DFT results

Formula	Space group	Case	Method	Remark	Result	experiment
In3GaP2As2	Fmm2, no. 42	neutral As-on-P antisite defect (AsP), 32-atom simulation cell	HSE06	-	calculated widest gap near the Fermi level 0.989 eV; calculated gap between filled and empty levels 0.989 eV	-
Ti3Al2 intermetallic	R-3m, no. 166	Zr substituting for Ti (ZrTi) (next to 7 Al and 7 Ti), 1 in every 21 substituted	r2SCAN	-	substitution energy 0.25 eV	-
Ni2CuAl4 intermetallic	C2/m, no. 12	Pd substituting for Ni (PdNi) (site 2 of 2), 25% Pd substitution	HSE06	-	density of states within about 0.4 eV of the Fermi level 0.234 states/eV per atom	-
HfTiTaPd	P4mm	(110) surface, 6.8 Å film	PBEsol	-	density of states within about 0.2 eV of the Fermi level 1.457 states/eV per atom	-
L12 Ni3Fe	Pm-3m	Ga substituting for Fe, 1 in 8	PBEsol+DMFT	-	largest lasting moment of a d shell in the paramagnet 2.570 μB; largest instantaneous moment of a d shell 2.784 μB	-
Hf3Pd4Ge2Si2	C2/m, no. 12	-	optB88-vdW	-	density of states within about 0.4 eV of the Fermi level 0.336 states/eV per atom	-
zirconium trisulfide (ZrS3)	P21/m, no. 11	isolated sheet, 1 ML	r²SCAN+D3(BJ)	-	calculated smallest direct gap 1.538 eV	bulk ZrS3 (ZrSe3 type, P21/m): smallest direct gap 2.57 eV (single crystal, E perpendicular to b, optical absorption)
vanadyl phosphate (VPO5)	P4/nmm, no. 129	-	LDA	doubtful: it relaxed to a cell whose proportions differ from the given one's by over 8%	volume 10.8 Å³ per atom	VPO5 (Pnma): volume 11.87 Å³/atom (diffraction)
lanthanum cobalt carbide LaCoC	P42/mmc, no. 131	Sr substituting for La (SrLa), 1 in every 8 substituted	PBEsol	-	lattice constant a 3.618 Å; lattice constant c 7.663 Å; mean distance from the doped site to its 4 nearest neighbours 2.669 Å; change in volume per atom 0.289 %	-
chalcopyrite cadmium germanium arsenide	-	In substituting for Cd (InCd), 1 in every 10 substituted	rMS-RPBEl	doubtful: it includes the strain energy of another functional's geometry	substitution energy 0.38 eV	-
ThBrCl	P21/m, no. 11	isolated sheet, 1 ML	rVV10	-	cleavage energy 0.30 J/m²	-
scandium gallium aluminum nitride ScGa2AlN4	P-4m2, no. 115	-	r2SCAN	-	lattice constant a 3.230 Å; lattice constant c 9.125 Å	-
SbSe2	-	Si substituting for Sb in a sheet, 1 in 12	HSE06	-	calculated gap between filled and empty levels 0.000 eV	-
magnesium zinc sulfide MgZn2S3	Imm2, no. 44	(010) slab, thickness t = 11.6 Å	sX-LDA	-	ionization potential 7.20 eV	-
Rb3TeF	Pm-3m, no. 221	As substituting for Te (AsTe), 1 in every 7 substituted	PBEsol	-	net spin moment of the cell 1 μB; largest spin moment on one atom 0.728 μB	-
TaPt3Ni intermetallic	C2/c, no. 15	(001) slab, thickness t = 8.9 Å	SOGGA	doubtful: it includes the strain energy of another functional's geometry	surface energy 2.42 J/m²	-
SrRh6GeAs3	P-6m2, no. 187	Sn substituting for As (SnAs), 1 in every 9 substituted	r2SCAN	-	lattice constant a 7.262 Å; lattice constant c 3.858 Å; mean distance from the doped site to its 6 nearest neighbours 2.641 Å; change in volume per atom 1.363 %	-
Cu2La2O5	Pbam, orthorhombic	substitutional boron impurity at the copper site, 1 in 8	optB88-vdW	-	density of states within about 0.4 eV of the Fermi level 0.172 states/eV per atom	-
HfPtNiIn intermetallic	F-43m, no. 216	(110) slab, thickness t = 9.0 Å	HISS+SOC	-	calculated band gap 0.00 eV	-
Mn4IrPt3Sn4 intermetallic	P-43m, no. 215	-	PET-OMat-S (machine-learned potential)	-	bulk modulus 109 GPa	-
Sc2Au2Zn3 intermetallic	-	thin film exposing the (100) face, film thickness ~9 Å, plane indexed on the ordered lattice	PBEsol	-	density of states within about 0.2 eV of the Fermi level 0.771 states/eV per atom	-
W2TiMoSe8	Pmm2	Te substituting for Se (next to 1 Ti and 2 W), 1 in 16	r2SCAN	doubtful: the average over energy may be far from the value at the Fermi level itself, and can even change the other way	density of states within about 0.4 eV of the Fermi level 0.291 states/eV per atom	-
CuInCrS4	Imma	neutral Cu-on-Cr antisite, 28-atom cell	PBEsol	-	density of states within about 0.4 eV of the Fermi level 0.615 states/eV per atom; spin polarisation near the Fermi level 32.76 %; net spin moment of the cell 6.099 μB; largest spin moment on one atom 2.466 μB	-
Y3Ir2In4	P-6	-	optB88-vdW	-	energy of formation -0.66 eV per atom	-